Simulation summary

Compound, Space group, Case, Theory, Remark, Result, measured
ordered AlAs0.5Sb0.5, "R3m, No. 160", [0001]–[1-100] shear strain: +2.4%, HSE06@PBE, -, calculated smallest direct gap 1.067 eV, -
LiSi2N3, "Cmc2_1, No. 36", [100]–[001] shear strain: +2.25%, LDA, -, mean distance to the nearest neighbour 1.761 Å; shortest distance from Li to its first shell of neighbours 2.028 Å; longest distance from Li to its first shell of neighbours 2.175 Å, -
PdTe2, "Pa-3, No. 205", -, PBEsol, "doubtful: differences from other cells or methods may come from unequal k-meshes, smearings or other settings", bulk modulus 91 GPa, "PdTe2 (trigonal CdI2 type, P-3m1): bulk modulus 102 GPa (high-pressure X-ray diffraction)"
VS2, "P-3m1, No. 164", -, rVV10, -, density of states at the Fermi level 0.875 states/eV per atom; mean Fermi velocity 2.811 10⁵ m/s, -